Simulation summary

## TiNbGa2 (Pmmm)
SCAN results
atomic volume: 15.8 A^3/atom

## MgCdZnSe3 (P3m1, no. 156)
r2SCAN meta-GGA results
atomic volume: 25.9 A^3/atom

## In5P4Sb (I-4, no. 82)
MACE-MPA-0 (machine-learned potential) results
atomic volume: 28.2 A^3/atom

## K2Mg3Ga3 (R3m, no. 160)
DFT (PBEsol) results
atomic volume: 22.9 A^3/atom

## rock-salt carborundum (Fm-3m, no. 225)
DFT (PBEsol) results
atomic volume: 8.2 A^3/atom
measured: SiC (R3m): volume 10.36 Å³/atom (diffraction)

## LiCu3O2 (R-3m, no. 166)
PBE+U results
atomic volume: 13.5 A^3/atom

## zirconium orthosilicate (Cmmm, no. 65), under 12 GPa pressure
DFT (PBE) results
atomic volume: 10.1 A^3/atom
measured: ZrSiO4 (I41/amd) at ambient pressure: volume 10.93 Å³/atom (diffraction)

## Ti2MoPtSi4 (Pm, no. 6), under 4 GPa pressure
PET-OMat-S (machine-learned potential) results
atomic volume: 14.6 A^3/atom

## Li3CuB4C4 (P2/m)
PET-OMat-S (machine-learned potential) results
atomic volume: 8.0 A^3/atom

## Sc6Mn16Pd7 (Fm-3m, no. 225)
DFT (PBE) results
atomic volume: 16.3 A^3/atom

## Sr2CoTeO6 (I4/m)
DFT (PBEsol) results
atomic volume: 12.4 A^3/atom

## Cd2Zn5S6Se (R3m, no. 160)
DFT-LDA results
atomic volume: 20.6 A^3/atom

## ScMnCo (Amm2, no. 38), (100) in-plane biaxial strain of +2%
MACE-MPA-0 (machine-learned potential) results
atomic volume: 14.3 A^3/atom

## Y3InN4 (Pm-3m, no. 221)
DFT-LDA results
atomic volume: 13.7 A^3/atom

## TaSiC2 (P3m1)
DFT (PBEsol) results
atomic volume: 12.1 A^3/atom

## wurtzite SiGe
GFN1-xTB (tight binding) results
atomic volume: 23.2 A^3/atom